orthorhombic Co4 Ni3 Ru1 (Pmm2); r2SCAN (remark: doubtful); ΔEf: 0.07 eV per atom
Hf3GaC (Pm-3m); MS-B86bl; ΔEf: -0.52 eV per atom
hexagonal N (P63/mmc), (0001) in-plane biaxial strain of +2%, no out-of-plane cell relaxation; HSE06+D3; calculated VBM–CBM gap: 9.31 eV; vs experiment: N2 (Pa-3): optical gap = 8.5 eV (film, 6 K, VUV absorption)
Pd3NiCu2 (P4/mmm); LDA; density of states within about 0.2 eV of the Fermi energy: 0.949 states/eV per atom; spin polarisation in the vicinity of the Fermi level: -51.36 %; largest atomic spin magnetic moment: 0.809 μB
BaGe3O4 (P-62c), +2.4% biaxial strain in the (10-10) plane, other dimensions held; HSE06; calculated minimum vertical band gap: 3.203 eV
Y4Ir3Au (P4/mmm); PET-OMat-S (machine-learned potential); stiffness matrix element C44: 49.28 GPa; Poisson's ratio (Hill): 0.353; aggregate compressional wave velocity VP: 3.805 km/s; speed of sound (shear waves, polycrystal): 1.814 km/s; Debye temperature derived from elastic moduli: 220.4 K
hexagonal Si1 Sn2 Ti3 Zr3 (P-62m); PET-OMat-S (machine-learned potential); VRH shear modulus G: 64.12 GPa; aggregate Young's modulus Y (VRH): 161.5 GPa; stiffness matrix element C11: 188.9 GPa; stiffness matrix element C12: 72.99 GPa; stiffness matrix element C13: 79.57 GPa; stiffness matrix element C33: 167.3 GPa
cubic Ba2 Fe1 O6 Pb1 (Fm-3m), at 12 GPa; TM (remark: not the ground state); magnetic moment per atom: 0.35 μ_B/atom